Calculated properties

compound  space group  system  functional  result  experiment
InAl5N6  P31m  -  DFT (r2SCAN)  lattice constant a 5.498 Å; lattice constant c 5.101 Å  -
Ni2GeSi  Pmn21  -  DFT (PBE)  lattice constant a 3.408 Å; lattice constant b 5.320 Å; lattice constant c 5.726 Å; density 6.978 g/cm³; mean distance to the nearest neighbour 2.322 Å; shortest distance between two atoms 2.279 Å  -
FeMo2  P-3m1  -  DFT (PBEsol)  lattice constant a 4.347 Å; lattice constant c 2.576 Å; density 9.761 g/cm³; mean distance to the nearest neighbour 2.576 Å; shortest distance between two atoms 2.576 Å  -
HfO2 (hafnium(IV) oxide)  P4_2/nmc  Si replacing Hf (Si_Hf), biaxial ε∥ = -3% on (001), doping level 1/8  DFT (PBE)  lattice constant a 3.481 Å; lattice constant c 5.233 Å; mean distance from the doped site to its 4 nearest neighbours 1.695 Å; change in volume per atom -1.992 %  -
IrCoNiSi6  P3m1  -  DFT (PBEsol)  lattice constant a 3.852 Å; lattice constant c 9.489 Å; density 6.514 g/cm³; mean distance to the nearest neighbour 2.315 Å; shortest distance between two atoms 2.257 Å  -
TiCo2NiSi5  Imm2  -  DFT (PBEsol)  lattice constant a 3.781 Å; lattice constant b 11.50 Å; lattice constant c 5.454 Å  -
zinc-blende GaBi  F-43m  -  DFT (PBE)  lattice constant a 6.453 Å  -
Mg2Cd3Te5  Cm  Li substituting for Mg (site 2 of 2), 1 in 6  DFT (r2SCAN)  lattice constant a 7.980 Å; lattice constant b 4.611 Å; lattice constant c 18.91 Å; mean distance from the doped site to its 4 nearest neighbours 2.756 Å; change in volume per atom -0.789 %  -
KInS2  R-3m  -  DFT (r2SCAN)  lattice constant a 3.901 Å; lattice constant c 21.86 Å; density 3.769 g/cm³; mean distance to the nearest neighbour 2.790 Å; shortest distance between two atoms 2.666 Å  a = 3.875, c = 21.794 Å (α-NaFeO2 type, normal conditions, quenched high-pressure phase)
Ga2AlAs3  -  (11-20) film, t_film ≈ 8 Å, surface ∥ parent {110}_cubic  DFT (PBEsol)  lattice constant a 6.968 Å; lattice constant b 9.849 Å; mean distance to the nearest neighbour 2.438 Å; height between the outermost atoms 6.529 Å  -
rhombohedral barium metatitanate  -  -  DFT (PBE)  lattice constant a 5.749 Å; lattice constant c 7.097 Å; density 5.719 g/cm³; mean distance to the nearest neighbour 2.058 Å; mean distance from Ba to its 12 nearest neighbours 2.885 Å  a = 5.656, c = 6.951 Å (rhombohedral, hexagonal axes); BaTiO3 (tetragonal, P4mm): density = 6.02 g/cm³ (calculated from crystal structure)
Cu2Sb-type manganese aluminum germanide  P4/nmm  Mg replacing Mn (Mg_Mn), 25% Mg doping  DFT (PBEsol)  lattice constant a 3.922 Å; lattice constant c 5.947 Å; mean distance from the doped site to its 12 nearest neighbours 2.695 Å; change in volume per atom 5.312 %  -
MgInAlO4  R3m  Pb replacing Al (Pb_Al), 1/4 substitution  DFT (PBEsol)  lattice constant a 3.353 Å; lattice constant c 25.53 Å; mean distance from the doped site to its 5 nearest neighbours 2.182 Å; change in volume per atom 6.045 %  -
Hf3SSe2Te3  P3m1  Cl replacing Te (Cl_Te) (site 2 of 3), 16.7% Cl doping  r²SCAN+D3(BJ)  lattice constant a 3.785 Å; lattice constant c 19.22 Å; mean distance from the doped site to its 3 nearest neighbours 2.662 Å; change in volume per atom -2.792 %  -
ScP (scandium monophosphide)  -  (001) film, thickness: approx. 11 Å  DFT (PBE)  lattice constant a 3.754 Å; mean distance to the nearest neighbour 2.617 Å; height between the outermost atoms 8.130 Å  -
Zr2TaC2N  I4/mmm  Sn replacing Zr (Sn_Zr), 1/10 substitution  DFT (r2SCAN)  lattice constant a 3.263 Å; lattice constant c 13.74 Å; mean distance from the doped site to its 6 nearest neighbours 2.319 Å; change in volume per atom 0.329 %  -
ordered Ge0.75Si0.25  P3m1  -  DFT (PBEsol)  lattice constant a 3.967 Å; lattice constant c 12.99 Å  -
IrPtGe2  Pmn2_1  -  DFT (r2SCAN)  lattice constant a 3.682 Å; lattice constant b 5.552 Å; lattice constant c 6.235 Å; density 13.88 g/cm³; mean distance to the nearest neighbour 2.473 Å; shortest distance between two atoms 2.459 Å  -
YSn3  Pm-3m  -  DFT (LDA)  lattice constant a 4.603 Å; density 7.579 g/cm³; mean distance to the nearest neighbour 3.255 Å; shortest distance between two atoms 3.255 Å  a = 4.667 Å (experimental value quoted from Kawashima et al.)
GaSn  P6_3/mmc  -  DFT (PBE)  lattice constant a 4.366 Å; lattice constant c 6.035 Å; density 6.280 g/cm³; mean distance to the nearest neighbour 2.938 Å; shortest distance between two atoms 2.938 Å  -
PtTe  R-3m  (0001) biaxial strain, ε∥ = -1%  DFT (PBE)  lattice constant a 3.926 Å; lattice constant c 21.14 Å  unstrained PtTe (R-3m): a = 3.958, c = 19.819 Å (295 K, powder X-ray diffraction)
PbSiSe3  R3m  Ga replacing Pb (Ga_Pb), 25% Ga doping  rev-vdW-DF2  lattice constant a 3.693 Å; lattice constant c 31.93 Å; mean distance from the doped site to its 3 nearest neighbours 2.317 Å; change in volume per atom -0.519 %  -
ordered AlP0.5As0.5  P3m1  -  DFT (r2SCAN)  lattice constant a 3.936 Å; lattice constant c 19.41 Å  -
CsCl-type PdMn  -  Pt replacing Mn (Pt_Mn), 1/16 substitution  DFT (PBE)  lattice constant a 3.110 Å; mean distance from the doped site to its 8 nearest neighbours 2.755 Å; change in volume per atom 0.280 %  -